Calculated properties

Al1 Ga1 In1 N3 in P3m1, trigonal / DFT-PBE / mean atomic volume: 12.8 Å3/atom
Al1 Ga1 N2 in Pmn2_1, orthorhombic / GW (G0W0@PBE) / computed E_gap: 4.37 eV
In4PAs2Sb in Pmm2 / DFT-PBEsol (remark: doubtful) / θD from the mean sound velocity: 235.1 K
TiNiAl in Amm2 / DFT-PBE / magnetic moment: 0.18 μ_B/atom
B1 N1 in P-6m2, hexagonal, -0.8% isotropic strain within the (0001) plane / rev-vdW-DF2 / strain energy Es: 4.064 meV per atom / average in-plane stress (σxx + σyy)/2 (tensile > 0): -9.070 GPa
EuTe in Fm-3m / WC (remark: doubtful) / average DOS within approximately ±0.2 eV of the Fermi level: 0.068 states/eV per atom / spin polarization near EF: 93.46 %
Co1 Mn1 P1 in Pnma, orthorhombic / DFT-PBEsol / mean atomic volume: 10.8 Å3/atom; vs measured: volume 11.64 Å³/atom (diffraction)
cubic CdF2 / RPBE (remark: without LO-TO splitting) / highest optical phonon frequency at Γ: 272 1/cm; vs measured: highest zone-centre phonon 315 cm⁻¹ (300 K, Raman scattering)
C1 Ge3 in R3m, rhombohedral / GFN1-xTB (tight binding) / mean atomic volume: 18.6 Å3/atom
Bi1 Hf2 K1 O6 in Amm2, orthorhombic / DFT-PBEsol / hole conductivity effective mass (directional harmonic mean): 1.721 m0
In3P2Sb in P3m1 / PBE+D3(BJ) / lowest ω_opt(Γ) (< 0 if imaginary): 32.37 1/cm
4H-SiC, -2.4% biaxial strain parallel to (0001), zero out-of-plane strain / DFT-PBE / lowest ω_opt(Γ) (< 0 if imaginary): 190.2 1/cm / ⟨ε∞⟩: 7.030; vs measured: unstrained SiC (4-layer polytype, P63mc): electronic permittivity 6.78 (along c, fit to measured refractive indices)
Li2 Mn6 Na1 O12 in P-3, trigonal / DFT (r2SCAN) / magnetic moment: 1.00 μ_B/atom
Cd1 Mg1 S3 Zn1 in P3m1, trigonal / DFT-PBE / average electron effective mass: 0.18 m0
ZrTiSi4 in Amm2, +3% biaxial strain in the (001) plane / DFT-PBEsol / unit cell dimension a: 3.717 Å / b-axis lattice constant: 3.702 Å / unit cell dimension c: 13.71 Å / crystallographic density Dx: 4.428 g/cc / average distance from each atom to its closest neighbor: 2.587 Å / minimum first-shell distance around Si: 2.443 Å
O6 Sn2 Sr1 Zn1 in R3, rhombohedral / PW91+U / mean atomic volume: 13.1 Å3/atom
CoBr2, sheet / DFT-PBEsol (remark: doubtful: the k-mesh, or the interpolation on it, may be too coarse) / average two-dimensional elastic modulus E2D: 19.53 N/m
Ta5NbN6 in Cm, +1% biaxial strain in the (010) plane / RPBE / average DOS within approximately ±0.4 eV of the Fermi level: 0.116 states/eV per atom
gamma-Cu5Zn8, +1% isotropic strain within the (001) plane / DFT-PBE (remark: doubtful) / average DOS within approximately ±0.4 eV of the Fermi level: 0.209 states/eV per atom
Al2 As1 P1 in P-4m2, tetragonal, using the Ga2PAs cell parameters / DFT-PBEsol / static dielectric constant ε0: 10.9
Y3Sc2BN6 in P2/m / DFT-PBEsol / mean atomic volume: 12.4 Å3/atom
stishovite (SiO2) / rigid-ion Morse (force field) / relative energy E_rel (reference: P1 structure): 52.52 meV per atom
CuPt-ordered GaAlAs2, at p = 1.5 GPa / DFT-PBEsol (remark: without LO-TO splitting) / highest optical phonon frequency at Γ: 367 1/cm
Ru4Pt2NiAl7 in P4mm, -1.2% uniaxial strain along [110] / DFT (LDA) / average DOS within approximately ±0.4 eV of the Fermi level: 0.448 states/eV per atom